Computed values

compound, space group, system, experimental value, method, remark, result
α-GeSe, Pnma, -, "formation enthalpy = -50.3 kJ/mol (298.15 K, fluorine combustion calorimetry)", HSE06+D3, -, formation energy per atom -0.3 eV atom⁻¹
Ta4C3SCl, R3m, -, -, r2SCAN, -, theoretical density 10.89 g cm⁻³; energy above the convex hull of competing phases 50 meV per atom; cohesive energy 7.43 eV atom⁻¹; DOS at the Fermi level 0.35 per eV per atom
tetragonal Ba4SrSn5O15, "P4/mmm, tetragonal", -, -, HSE06, -, calculated band gap with SOC 2.69 eV
monoclinic Cs4Al2O4(O2), "P2/m, monoclinic", (1 0 1) surface plane, -, r2SCAN, -, E_surf 0.6 J/m^2
monoclinic Sr3Al2P4, "C2/c, monoclinic", -, -, r²SCAN+rVV10, -, pressure coefficient of the mean refractive index 8.55 10⁻³ per GPa; maximum stress-optic constant C 18.8 per TPa; largest longitudinal-mode acousto-optic figure of merit 9.48 10⁻¹⁵ s³/kg; maximum n⁷p²/(ρv) for Brillouin scattering 627 10⁻⁹ m² s/kg
Zn2BiSb3, P41, -, -, HSE06, -, calculated bandgap 1.2 eV
tetragonal Zr2Co2SnTe (1 1 0), "P-4m2, tetragonal", spin-paired calculation, -, r²SCAN+rVV10, -, E_surf 2.2 J/m^2
hexagonal HfSiO4, "P6422, hexagonal", -, "HfSiO4 (zircon type (hafnon), I41/amd): density = 6.95 g/cm³ (synthetic)", PBE0, -, calculated direct gap Eg^dir 7.11 eV; theoretical density 3.98 g cm⁻³; energy above the convex hull of competing phases 175 meV per atom
Ge4O3F9, R3, -, -, r²SCAN+rVV10, -, formation energy per atom -2.2 eV atom⁻¹
cubic Ni3Sb, "Pm-3m, cubic", -, -, "r²SCAN, Reuss's bound at 300 K", -, r2SCAN Reuss-averaged bulk modulus at room temperature 174.1 GPa
orthorhombic Mg2Ni4Cr3Mo3O24 (0 1 0), "Amm2, orthorhombic", -, -, r2SCAN, -, E_surf 0.9 J/m^2
MgTe2, Pnnm, -, -, HSE06, -, calculated bandgap 1.4 eV
orthorhombic DyFeB4, "Cmmm, orthorhombic", -, -, r2SCAN, -, "minimum plasma frequency over all directions 2.47 eV; largest plasma energy ħω_p along any direction 3.07 eV; plasma frequency ωp along a 3.01 eV; ωp,b 2.47 eV; plasma frequency ωp along c 3.07 eV; vF (rms) 4.07 10⁵ m/s"
orthorhombic HfSi, "Cmcm, orthorhombic", -, HfSi (Pnma): density = 10.28 g/cm³ (X-ray), r2SCAN, -, theoretical density 10.17 g cm⁻³; energy above the convex hull of competing phases -81 meV per atom; cohesive energy 6.37 eV atom⁻¹; DOS at the Fermi level 0.219 per eV per atom
tetragonal MgAs2P2, "P41212, tetragonal", -, -, r²SCAN+rVV10, -, calculated bandgap 1.5 eV
orthorhombic Sc3ZnB5, "Cmcm, orthorhombic", -, -, PBEsol, -, formation energy per atom -0.8 eV atom⁻¹
SiC, P6222, -, "SiC (3C (zinc blende), F-43m): highest zone-centre phonon = 797.5 cm⁻¹ (292 K, FTIR reflectance)", r²SCANh, without LO-TO splitting, ω_max(Γ) 870 cm^-1
orthorhombic VTcS4, "Pbcm, orthorhombic", -, -, r²SCAN+rVV10, -, total magnetic moment per atom 0.0 μB per atom
monoclinic HgTe6, "C2, monoclinic", -, -, r2SCAN, -, total magnetic moment per atom 0.0 μB per atom
orthorhombic LaBiTe5, "Cmcm, orthorhombic", -, -, r²SCAN+D4, -, mean atomic volume 32 A^3/atom
tetragonal Sc3Re2GeB2, "I4cm, tetragonal", -, -, r2SCAN, -, rigidity modulus 64 GPa; Young's modulus 169 GPa
Mg2HgZn2Se5, I-4m2, -, -, r²SCAN+rVV10, -, theoretical density 5.13 g cm⁻³; energy above the convex hull of competing phases 27 meV per atom; cohesive energy 3.06 eV atom⁻¹
triclinic Fe2TiO5, "P-1, triclinic", -, -, r²SCAN+U, -, bulk elastic modulus 192 GPa
tetragonal Ti4NbN4, "I4/m, tetragonal", -, -, PBEsol, -, theoretical density 6.01 g cm⁻³; energy above the convex hull of competing phases 27 meV per atom; DOS at the Fermi level 0.49 per eV per atom
rhombohedral BiFe2SbO6, "R3, rhombohedral", -, -, "r²SCAN+U, with HSE06's ε∞", -, highest Γ-point phonon frequency including LO–TO splitting 689 cm^-1
orthorhombic RbTlAl2O4, "Pbca, orthorhombic", -, -, r2SCAN, -, mean atomic volume 15 A^3/atom
Ba2Sn3O8, C2/m, -, -, Boltzmann equation in r²SCAN, -, "coherence fraction κC/(κP + κC) at room temperature from r2SCAN BTE calculations 3.40 %; max/min LTC anisotropy at room temperature (DFT-r2SCAN + BTE) 1.58; lattice contribution to the thermal conductivity along the least conducting axis at room temperature, calculated by solving the BTE with the r²SCAN functional 5.12 W/m·K; mean relative phonon linewidth at room temperature (r2SCAN) 1.7 %; lattice thermal conductivity (κxx + κyy + κzz)/3 at room temperature (r2SCAN, BTE) 6.56 W/m·K"
monoclinic Y2Bi2O7, "P21, monoclinic", -, -, r2SCAN, -, formation energy per atom -2.3 eV atom⁻¹
tetragonal Ag3Sn4SiP6, "I-42m, tetragonal", "temperature: 900, bands: hse06, carriers: electrons, doping: 19", -, "AMSET without the carriers' screening of phonons (r²SCAN's bands fitted to HSE06's, with spin-orbit coupling)", -, "AMSET thermopower at n = 10¹⁹ cm⁻³ and T = 900 K -339 uV/K; AMSET-calculated power factor (PF) at 900 K, maximised over electron concentration 24.9 μW/(cm K²); (S²σ)_max along the best-performing axis (n-type, T = 900 K, AMSET) 29.1 μW/(cm K²); ratio of the maximum n-type power factor along the best axis to the worst-axis power factor at the same carrier concentration (AMSET, 900 K) 1.8; peak n-type ZT at 900 K with an assumed lattice thermal conductivity 1.25"
cubic Ba7Ru8O24, "Pm-3m, cubic", -, -, r2SCAN, -, bulk elastic modulus 177 GPa
tetragonal V11RuSi4, "I-42m, tetragonal", spin-orbit: if heavy, -, r2SCAN, -, "Allen-Dynes logarithmic average frequency ωln (r2SCAN, any SOC correction included) 27.6 meV; clean-limit London penetration depth (r2SCAN, with any spin-orbit correction) 131 nm; clean-limit coherence length (r2SCAN, with any SOC correction) 7 nm; relative width of the superconducting gap distribution on the Fermi surface in r2SCAN, with any spin-orbit coupling correction 41 %; λ⟨ω²⟩ (r2SCAN, with any SOC correction) 759 meV²"
monoclinic Nb2SiTe4, "P21/c, monoclinic", temperature: 300, -, r²SCAN+rVV10, -, "highest directional κL at room temperature (r2SCAN+vdW) 18.1 W/m·K; isotropic average of the lattice thermal conductivity tensor at room temperature without isotopic disorder (phonon Boltzmann equation, r2SCAN meta-GGA) 12.58 W/m·K; four-phonon scattering rate of heat-carrying phonons normalized to their total rate at room temperature (Boltzmann equation, r2SCAN functional) 3.0 %; phonon mean free path at 50% cumulative lattice thermal conductivity at room temperature (BTE, r2SCAN) 110.4 nm; lattice thermal conductivity along the a axis at room temperature from the Boltzmann transport equation with r2SCAN 2.70 W/m·K; phonon thermal conductivity along b at room temperature from r²SCAN Boltzmann transport calculations 17.28 W/m·K"